DFT results

According to r2SCAN+U, SrBiFeTiO₆ (space group No. 4) has an E_f of -2.47 eV atom⁻¹.

At the r2SCAN level, BaCu₂Se₂ (space group No. 139) shows a density ρ of 6.53 g/cm³, an energy relative to the most stable decomposition products of 28 meV/atom and an energy of cohesion of 4.00 eV atom⁻¹.

At the HSE06 with spin-orbit coupling where it matters, at 300 K level, Ag3PS4 (space group Pmn21) shows a hole density-of-states effective mass (HSE06) of 1.11 m_e.

According to r2SCAN, La₃Ga₄ (space group No. 71) has a mean atomic volume of 26.3 A^3/atom.

According to r2SCAN, Li₂Mg₄Zn₃ (space group No. 164) has a shear modulus μ of 35 GPa and a tensile modulus of 84 GPa.

At the r2SCAN level, the (101̄2) facet of Ho₄Tl₅ (space group No. 193) (remark: perhaps lowered by a distortion) shows a surface energy of 0.88 J m⁻².

According to r2SCAN, the (101̄1) facet of MgCo₆Ge₆ (space group No. 191) (ISPIN = 1) has a surface energy of 1.52 J m⁻².

At the r2SCAN+rVV10 level, rhombohedral bismuth selenide shows a mean atomic volume of 29.2 A^3/atom. In experiments on it, the volume is 28.38 Å³/atom (diffraction).